Simulation summary

In1 O2 Ta1 in P-6m2 was studied in r²SCAN+rVV10 (remark: doubtful), where its average Fermi velocity equals 4.302 10⁵ m/s.

Within r²SCAN, Ag2 Ba1 S4 Sn1 in I222 ((001) plane strained biaxially by +0.5%) is found to have a unit-cell parameter a of 6.883 Å, a b of 7.269 Å, a c lattice constant of 8.153 Å, a theoretical density of 4.885 g/cc, a mean nearest-neighbour (NN) spacing of 2.537 Å and a shortest S–neighbor distance in the first coordination shell of 2.408 Å. Experiment gives Ag2 Ba1 S4 Sn1 (I222) a = 6.885, b = 7.122, c = 8.136 Å (single crystal, single-crystal X-ray diffraction, on the paper's own axes). Experiment gives unstrained Ag2 Ba1 S4 Sn1 (orthorhombic, I222) a density of 4.99 g/cm³ (single crystal, X-ray density).

Within LDA, zinc blende Si0.5Ge0.5 in F-43m is found to have a bulk modulus B0 of 86 GPa.

Within r²SCAN, La4Y2O9 in C2/m (-2.25% biaxial strain in the (100) plane) is found to have a unit-cell parameter a of 13.99 Å, a b of 3.762 Å, a c lattice constant of 8.774 Å, a theoretical density of 6.431 g/cc, a mean nearest-neighbour (NN) spacing of 2.322 Å and a shortest La–neighbor distance in the first coordination shell of 2.326 Å.

ZnMn5Ir2 in Amm2 was studied in MACE-MPA-0 (machine-learned potential), where its ΔHf equals -0.1 eV atom⁻¹.

Gd1 O2 in Fm-3m (under 4 GPa pressure) was studied in PBEsol+U, where its net spin moment equals 2.0 μB/atom.

Bi1 Cu1 Se2 in R-3m was studied in PET-OMat-S (machine-learned potential), where its ΔHf equals -0.2 eV atom⁻¹. When Bi1 Cu1 Se2 (phase not stated) is measured, the formation enthalpy is -105.9 kJ/mol (298 K, EMF).

Within MS2, BaNiS2 in P4/nmm (remark: doubtful) is found to have an electronic density of states near the Fermi level (within about 0.2 eV) of 0.316 states/eV per atom.

Within GGA-PBEsol, Ge1 O2 in C222_1 (remark: without LO-TO splitting) is found to have a highest optical phonon frequency at Γ of 1031 cm-1. In experiments on Ge1 O2 (rutile, P42/mnm), the highest zone-centre phonon is 870 cm⁻¹ (single crystal, nonpolarized backscattering Raman).

Pt1 Se6 Sn1 V1 in P3m1 was studied in MACE-MPA-0 (machine-learned potential) (remark: doubtful: it includes the strain energy of another functional's geometry), where its ΔHf equals -0.4 eV atom⁻¹.

Within CHGNet 0.3.0 (machine-learned potential), a 2D sheet of Se2 Ta1 is found to have a mean 2D Young's modulus of 42.91 N/m.

Within WC, Pt2Cu2Al in I4/mmm is found to have an electronic density of states near the Fermi level (within about 0.2 eV) of 0.219 states/eV per atom.

Ag1 Au1 Pd2 Sn2 in P3m1 was studied in GGA-PBEsol, where its unit-cell parameter a equals 4.594 Å, its c lattice constant equals 5.771 Å, its theoretical density equals 11.89 g/cc and its mean nearest-neighbour (NN) spacing equals 2.783 Å.

Hf3Ge2 in P4/mbm was studied in GGA-PBEsol, where its electronic density of states near the Fermi level (within about 0.2 eV) equals 0.688 states/eV per atom.

Within LAK, ordered LiFeP0.5As0.5 in P4mm (magnetic moments reversed on every other (110) plane) is found to have a net spin moment of 0.0 μB/atom.

Nb2 S8 Ti1 W1 in Cm was studied in GGA-PBEsol, where its electronic density of states near the Fermi level (within about 0.4 eV) equals 0.372 states/eV per atom.

Ba1 Nb1 Sb2 in I4/mmm was studied in SevenNet-l3i5 (machine-learned potential), where its lowest optical phonon frequency at Γ (imaginary shown as negative) equals -51.75 cm-1.

gray tin (Sn) was studied in GGA-PBE (remark: without LO-TO splitting), where its highest optical phonon frequency at Γ equals 173 cm-1. In the lab, Sn (alpha (diamond cubic), Fd-3m) shows a highest zone-centre phonon of 196.7 cm⁻¹ (film, 300 K, Raman mapping).

Within GGA-PBEsol, ordered InGa0.5Al0.5O3 in Cm (+2.25% [001]/[010] shear strain) is found to have a strain energy Es of 0.606 meV atom⁻¹ and a τ of 0.753 GPa.

ordered Ge0.25Si0.75O2 in C2/m was studied in PBE+D3(BJ), where its average electron effective mass equals 0.44 mₑ.

Within PBE+D3(BJ), O2 Sn1 Zn1 in P2_1/m is found to have a ΔHf of -1.2 eV atom⁻¹.

BaSrHf2O6 in P4/mmm (+1% uniaxial strain along [001], other dimensions held) was studied in GGA-PBE (remark: doubtful), where its hole conductivity effective mass (directional harmonic mean) equals 1.287 mₑ.

A sheet of SnGeSeTe (-1.6% uniaxial strain in its plane, at right angles to a shortest lattice vector) was studied in GGA-PBE (remark: doubtful), where its ionization potential equals 3.9 eV.

Within GGA-PBEsol, Cd3 N1 Pd1 in Pm-3m is found to have an average volume per atom of 18 Å³ per atom.

Within r²SCAN, GaBN2 in R3m is found to have an average volume per atom of 9 Å³ per atom.

Within GGA-PBE, wurtzite ZnS in P63mc (+2% biaxial strain in the (0001) plane) is found to have an average volume per atom of 21 Å³ per atom. Experimentally, unstrained ZnS (P63mc) has a volume of 19.81 Å³/atom (diffraction).

Within GGA-PBEsol, Fe1 Mn1 Ni9 Pt1 in P3m1 ((0001) plane strained biaxially by -2.4%) is found to have a unit-cell parameter a of 4.884 Å, a c lattice constant of 6.220 Å, a theoretical density of 10.78 g/cc, a mean nearest-neighbour (NN) spacing of 2.431 Å, a shortest Ni–neighbor distance in the first coordination shell of 2.419 Å and a longest center-to-vertex distance in the Ni coordination polyhedron of 2.552 Å.

Within r²SCAN, Bi2 Ge2 Te5 in Cm (under uniaxial strain of +0.75% in the [100] direction) is found to have a calculated smallest direct gap of 0.460 eV.

Within PBE+D3(BJ), Cs2 F6 Ga1 Tl1 in Fm-3m is found to have an average volume per atom of 20 Å³ per atom.

Within revPBE, Pb3ZrHfSnO9 in Pm (+0.5% uniaxial strain along [100]) (remark: doubtful) is found to have an average electron effective mass of 0.39 mₑ.

Within r²SCAN, ordered Ge0.375Si0.625 in R3m is found to have an average volume per atom of 21 Å³ per atom.

Within GGA-PBE, Ni1 P1 Y1 in P6_3/mmc is found to have a net spin moment of 0.0 μB/atom.